Q: What does DFT (r2SCAN) give for Cu₂SnTe₃ in #36 (-1% biaxial strain in the (001) plane)?
A: The density of states within about 0.4 eV of the Fermi energy is 0.242 states/eV per atom, the ΔE vs. the undeformed cell is 2.187 meV per atom and the average in-plane stress (σxx + σyy)/2 (tensile > 0) is -1.091 GPa.

Task: estimate the DFT-PBEsol result for NaClF in #139 (+0.8% biaxial strain in the (110) plane).
Answer: volume per atom 17.2 Å3/atom

Q: What does DFT-PBEsol give for Re₅Fe₃ in #65 (remark: doubtful)?
A: The density of states within about 0.2 eV of the Fermi energy is 0.974 states/eV per atom.

Q: What does DFT-PBEsol give for U₃Si₂Ge₂ in #139?
A: The formation energy per atom is -0.17 eV per atom.

Q: What does DFT (LDA) give for ScO₂ (scandium dioxide) in #141?
A: The volume per atom is 13.3 Å3/atom.

Q: What does MS2 give for NiAs-type niobium monosulfide (at 2.5 GPa)?
A: The calculated energy band gap is 0.00 eV.

Q: What does mBEEF give for CsHAs2MoO9 in P21/c (remark: doubtful: it includes the strain energy of another functional's geometry)?
A: The formation energy per atom is -1.73 eV per atom.

Task: estimate the LC-ωPBE result for Pb₂GeSe₄ in #11.
Answer: calculated min. direct gap 5.870 eV
Measurements on Pb2GeSe4 (I-43d) find a band gap of 1.42 eV (optical).